At the r2SCAN+D3(BJ) level, In3BP4 [No. 38] shows a computed VBM–CBM gap of 0.33 eV.
According to optB88-vdW, ZrV3C4 [Pmmm] has a computed VBM–CBM gap of 0.00 eV.
According to rSCAN, Al6RuTi [No. 123] has a computed VBM–CBM gap of 0.00 eV.
At the r2SCAN+D3(BJ) level, CuCNSe [No. 186] (using the CuCNS cell parameters) (remark: without LO-TO splitting) shows a highest phonon wavenumber at q = 0 (without LO–TO splitting) of 2265 cm^-1.
According to r2SCAN meta-GGA, SrSeF6 [No. 12] has a total (electronic + ionic) dielectric constant of 18.6.
According to HSE03, AgScSe2 [R-3m] has a computed VBM–CBM gap of 1.70 eV.
At the DFT (PBEsol) level, Al5InAs6 [No. 21] shows a formation energy from the elements of -0.39 eV per atom.
According to DFT-LDA, Sr2SH2 [I4/mmm] has a ⟨ε∞⟩ of 4.865, an orientationally averaged refractive index in the long-wavelength limit of 2.206 and a birefringence (ne − no) of 0.033.
According to vdW-DF3-opt1, In3Y2La [No. 123] (remark: without LO-TO splitting) has a highest phonon wavenumber at q = 0 (without LO–TO splitting) of 148 cm^-1.
At the DFT (PBEsol) level, KAgCu2Br4 [I222] shows a K0 of 13 GPa.
At the HSE06 hybrid DFT level, Cd4MgZnSe5Te [Cm] shows a V/N of 28.6 Å³/atom.
According to BLYP, Al4CuRu3 [No. 47] has a D(E) averaged from about 0.2 eV below to about 0.2 eV above EF of 0.247 states/eV per atom.
According to r2SCAN+SOC, La2PtSe [R-3m] has a V/N of 28.7 Å³/atom.
According to DFT-LDA, Ru2GeSi [No. 225] has a formation energy from the elements of -0.46 eV per atom.
According to r2SCAN meta-GGA, AuNa2Cl [No. 225] has a computed VBM–CBM gap of 2.02 eV.
According to HSE06 hybrid DFT, Cu2NiSc3 [No. 65] has a V/N of 16.8 Å³/atom.
At the DFT (PBEsol) level, GaMnGe [No. 129] ([110], [001] shear strain component = +1.5%) shows a lowest ω_opt(Γ) (< 0 if imaginary) of 100.1 cm^-1.
According to DFT-LDA, RhSrAs [No. 194] has a lowest ω_opt(Γ) (< 0 if imaginary) of 65.44 cm^-1.
In experiments on AlN (P63mc) at ambient pressure, the volume is 10.43 Å³/atom (diffraction). At the DFT-LDA level, AlN [No. 216] (at 1.5 gigapascals) shows a V/N of 10.2 Å³/atom.
As measured, MnP4 (P-1) has a volume of 14.61 Å³/atom (diffraction). At the r2SCAN meta-GGA level, 2-MnP4 shows a V/N of 14.5 Å³/atom.
At the r2SCAN meta-GGA level, TaTiC [No. 160] shows a lowest ω_opt(Γ) (< 0 if imaginary) of 197.4 cm^-1.
At the HSE06 hybrid DFT level, SnSi2Ge3 [No. 8] (-1% isotropic strain within the (001) plane) shows a V/N of 23.3 Å³/atom.
According to TASK, BiSb3S2Te4 [No. 160] has an electron band mass of 0.23 m_e.
At the r2SCAN meta-GGA level, VHfCa2N4 [No. 10] (using the Ca2HfTaN4 cell parameters) shows a net spin moment of 0.12 μ_B/atom.